Simulation summary

Q: What does DFT (r2SCAN) give for Ca3SiO5 (space group P63mc)?
A: The binding energy of a hydrogen-like donor is 110.7 meV, the orbital radius of a hydrogen-like donor is 7.0 Å and the static permittivity that screens a point charge is 9.7.

Task: estimate the r²SCAN+U result for LiZn7Ni8O16 (space group R-3m) (remark: the magnetic order is undecided).
Answer: largest atomic moment 1.65 μB, magnetisation 0.59 T and size of the spin polarisation at Fermi level 100 %

Task: estimate the DFT (r2SCAN) result for the (100) surface of Y2Ru5Ga9 (space group I4/mmm) (slab: large).
Answer: adsorption energy of O by r2SCAN -1.17 eV

Task: estimate the an optimally tuned hybrid (PBE-based) result for AlSiTe (space group R-3m).
Answer: tuned share of exact exchange at short range 20.9 % and spread of the Wannier function that it's tuned on 2.35 Å²

Task: estimate the hybrid DFT (HSE06) result for Li2CaGeO4 (space group I-42m).
Answer: computed band gap 6.2 eV

Experiment gives SiO2 (P3221) a density of 2.6 g/cm³ (quartz, citrine variety) and a cohesive energy of 446 kcal/mol, or 6.45 eV per atom (quartz, 298 K).
Task: estimate the DFT (r2SCAN) result for low quartz (SiO2).
Answer: density 2.63 g/cm³, energy above competing phases -390 meV/atom and cohesive energy 6.47 eV/atom

Task: estimate the RPBE result for ThFeC (101) (space group P4_2/mmc).
Answer: adsorption energy of N by RPBE -1.06 eV

Q: What does DFT (r2SCAN) give for BaAg2F4 (space group I41/a)?
A: The net moment is 0.0 μB/atom.

Q: What does hybrid DFT (HSE06) give for CdAl4As4S (space group Pmn2_1)?
A: The computed least direct gap is 2.28 eV, the density is 3.93 g/cm³ and the energy above competing phases is -9 meV/atom.

Measurements on Ti2CuSb3 (P-4m2) find a volume of 22.18 Å³/atom (diffraction).
Task: estimate the DFT (r2SCAN) result for Ti2CuSb3 (space group P-4m2).
Answer: volume 20 Å³/atom

Task: estimate the DFT (r2SCAN) result for the Ni interstitial in Pt13B2 (space group P-1).
Answer: volume that one added Ni atom takes up -3.0 Å³ and change of the cell's net moment with one Ni atom added 0.00 μB

Q: What does DFT (r2SCAN) give for CoNiB (space group Fmmm)?
A: The net moment is 0.0 μB/atom.

Q: What does RPBE give for B20 CoSi (remark: +0.86 eV on another face)?
A: The adsorption energy of N less that of O by RPBE is 0.429 eV.

Q: What does r²SCAN+rVV10 give for Sn3Te4 (space group R-3m)?
A: The mean surface energy of the equilibrium shape is 0.29 J/m², the share of the equilibrium shape on its main form of face is 39 %, the flatness of the equilibrium shape is 2.185, the elongation of the equilibrium shape is 1, the sphericity of the equilibrium shape is 0.83 and the formation energy of a 5 nm particle is -0.170 eV per atom.

Task: estimate the DFT (r2SCAN) result for La3Pd4 (3-2-12) (space group R-3).
Answer: surface energy 1.0 J/m2

Task: estimate the DFT-PBEsol result for Tb2MgGe2 (301) (space group P4/mbm).
Answer: surface energy 1.4 J/m2

When SnO2 (P42/mnm) is measured, the band gap is 3.6 eV (tetragonal) and the band gap is 3.6 eV (n-type).
Task: estimate the hybrid DFT (HSE06) result for rutile SnO2.
Answer: computed least direct gap 2.90 eV and computed band gap with spin-orbit coupling 2.90 eV

Task: estimate the r²SCANh result for RuSi2 (space group Cmce).
Answer: volume 14 Å³/atom

Q: What does r²SCAN+U+rVV10 give for 2H delafossite AgCoO2 (10-10) (spin-restricted)?
A: The ionization energy is 5.3 eV.

Task: estimate the DFT (r2SCAN) result for HfZrC (110) (space group Imma).
Answer: work function 3.6 eV

Q: What does DFT (r2SCAN) give for Cu3HfTe4 (100) (space group P-43m) (another termination)?
A: The surface energy is 0.4 J/m2.

Task: estimate the r²SCAN+U result for Mn2Sn3O8 (space group P6_3mc).
Answer: shear modulus 49 GPa and Young's modulus 130 GPa

Experimentally, Ta4BTe8 (Pbam) has a volume of 25.30 Å³/atom (diffraction).
Q: What does RPBE give for Ta4BTe8 (space group Pbam) (compare: elements)?
A: The volume in RPBE is 29.68 Å³ per atom and the formation energy in RPBE is -0.407 eV per atom.

Task: estimate the DFT (r2SCAN) result for HfPd5Si (space group P4/mmm).
Answer: shear modulus 71 GPa and Young's modulus 189 GPa

Task: estimate the DFT (r2SCAN) result for ThGa2 (space group I41/amd).
Answer: energy of the cheapest swap of two unlike atoms 5.73 eV

Task: estimate the r²SCAN+rVV10 result for GdThTe6 (space group Pm).
Answer: energy of formation -1.0 eV/atom

Q: What does r²SCAN+rVV10 give for Nb2PdTe6 (space group C2/m)?
A: The density is 7.15 g/cm³, the energy above competing phases is 9 meV/atom, the cohesive energy is 4.14 eV/atom and the states at Fermi level is 0.25 per eV per atom.

Task: estimate the r²SCAN+rVV10 result for LaPd2Sb2 (space group P4/nmm).
Answer: volume 23 Å³/atom

Task: estimate the DFT (r2SCAN) result for interstitial B in CaMg4Au2 (space group P42/mnm).
Answer: binding energy of one added B atom -1.95 eV, volume that one added B atom takes up 10.0 Å³ and change of the cell's net moment with one B atom added 0.00 μB

Task: estimate the DFT (r2SCAN) result for BiZrO4 (111) (space group P2/c).
Answer: surface energy 0.7 J/m2

Q: What does hybrid DFT (HSE06) give for Al2CS (space group Pna21)?
A: The computed least direct gap is 3.65 eV.

Q: What does DFT (r2SCAN) give for HfTaAs (space group Pnma)?
A: The shear modulus is 94 GPa and the Young's modulus is 240 GPa.